First-principles data

When Ca3Au2AgIn3 in P-62m is calculated with r2SCAN+SOC, the theoretical band gap Eg is 0.00 eV. We ran HSE on the point defect Ti_Bi^{×} in Ti7Bi in I4/mmm (periodic cell with 32 atoms) and found that its electronic density of states near the Fermi level (within about 0.4 eV) is 0.807 states/eV per atom. When a neutral O interstitial in BaW4O12 in Im-3m (34-atom cell) is calculated with GAM, the electronic density of states near the Fermi level (within about 0.4 eV) is 0.373 states/eV per atom. When Cl substituting for N in Y2NO in R-3m (1 in 7) is calculated with GGA-PBEsol, the ΔE_sub is 2.54 eV. We ran SG4 on a film, in (001) orientation, of Au4Ag3In2 (≈8-Å-thick layer with the outermost Ag substituted by Ni, indices in the ordered crystal's lattice basis) and found that its electronic density of states near the Fermi level (within about 0.2 eV) is 0.564 states/eV per atom. We ran GGA-PBEsol on the point defect V_H^{×} in CoC6N6H3 in P-31m (periodic cell with 32 atoms) and found that its total spin moment ms of the cell is 1 μB and its maximum spin magnetic moment on a single atom is 0.223 μB. We ran WC on the (100) surface of NiSi2P3 in Imm2 (7.0 Å film) (remark: doubtful) and found that its electronic density of states near the Fermi level (within about 0.2 eV) is 0.259 states/eV per atom. When NiCu3Al4 in Cmmm is calculated with r²SCAN (remark: doubtful: the k-mesh, or the interpolation on it, may be too coarse), the unit-cell edge length a is 5.959 Å, the unit cell dimension b is 11.61 Å and the length of lattice vector c is 2.899 Å. We ran HSE on CsRbSr2Sb2 in P4mm and found that its ρ_calc is 3.725 g/cc, its nearest-neighbor distance averaged over all atoms is 3.475 Å, its average Rb nearest-neighbor distance is 3.751 Å and its average Cs nearest-neighbor distance is 3.791 Å. We ran r2SCAN+D3(BJ) on a two-dimensional (2D) nanosheet of Hf4Se5Te3 in Pm (2 ML) and found that its cleaving energy is 0.34 J/m². Experiment gives GaP0.40Sb0.60 (alloy, zinc blende, F-43m) a band gap of 1.04 eV (film, 300 K, spectroscopic ellipsometry). When the Ga5P2Sb3 (100) surface in Imm2 (8.3 Å thin film) is calculated with HSE, the theoretical smallest direct gap is 1.461 eV. When the point defect I_Se in a sheet of ZrSeTe (1 out of 12) is calculated with r²SCAN (remark: doubtful), the ΔE_sub is 0.47 eV.